{"formula": "Ti4CrFe2Ni", "sg": "R3m, rhombohedral", "xc": "PET-OMat-S (machine-learned potential)", "atomic volume [Å3/atom]": 13}
{"formula": "wurtzite indium arsenide", "measured": "InAs (F-43m): volume = 27.79 Å³/atom (diffraction)", "xc": "DFT (PBEsol)", "atomic volume [Å3/atom]": 28}